Ba3O(TeO3)2 (P-1) / r²SCAN / formation energy -2.2 eV per atom
PbThO₄ (P2₁) / HSE06+D3 / formation energy -2.4 eV per atom
BaZrO₃ (P6₃/mmc) / r²SCAN / formation energy -3.5 eV per atom; vs experiment: BaZrO3 (Pm-3m): formation enthalpy -1780 kJ/mol (298 K, Barin's thermochemical tables)
Cd(SH)Cl (P63mc) / r²SCAN+rVV10 / formation energy -0.8 eV per atom
Sc₄Hf₃Zr₂C₆N₂HF (R3m) / r²SCAN / formation energy -1.4 eV per atom
ScCu₁₄Al (Amm2) / r²SCAN / formation energy -0.1 eV per atom
BiVO4 (P-43m) / r²SCAN / formation energy -2.0 eV per atom
Ga₁₉B₅N₂₄ (P1), spin-unpolarized / r²SCAN / formation energy -0.6 eV per atom
Ag₄SnGe₃P₄H₁₂I₁₂ (P1) / HSE / formation energy -0.3 eV per atom
CaCu₂O₂ (I4₁/amd) / r²SCAN / formation energy -1.5 eV per atom
angelellite (Fe₄O₃(AsO₄)₂) (P-1) / r²SCAN / formation energy -1.5 eV per atom
SrMnGe (P4/nmm) / r²SCAN+rVV10 / formation energy -0.2 eV per atom
BaLa₂ZnSe₄S (I4/mcm) / r²SCAN+rVV10 / formation energy -2.1 eV per atom
Cs₆Ta₃Ni₃Zn₄As₁₀ (P-4m2) / r²SCAN / formation energy -0.5 eV per atom
ZrPd₆Zn (P4/mmm) / r²SCAN / formation energy -0.6 eV per atom
MgHf₁₆Ni₃₁Al₁₆ (I-43m) / r²SCAN / formation energy -0.6 eV per atom
Hg₇SnP₄Br₆ (P2₁3) / r²SCAN+rVV10 / formation energy -0.4 eV per atom
Hf3Zr2Ti2N8 (C2/m) / r²SCAN / formation energy -1.9 eV per atom
Ba₂Sr₂Zr₃O₈Se₂ (I4/mmm) / r²SCAN / formation energy -3.3 eV per atom
monoclinic Ba₂BiSbO₆ / r²SCAN / formation energy -2.2 eV per atom
Ta₃Mo₃N₄ (P4mm) / r²SCAN+rVV10 / formation energy -0.9 eV per atom
SiO₂ (C2/m) / BEEF-vdW / formation energy -2.8 eV per atom; vs experiment: SiO2 (phase not stated): formation enthalpy -910.9 kJ/mol (298 K)
Sr3MgCdAs2Se2 (P2/m) / r²SCAN+rVV10 / formation energy -1.6 eV per atom
Sr₃Y₂Mo₃O₆N₆ (I4₁32), spin-unpolarized / r²SCAN / formation energy -2.1 eV per atom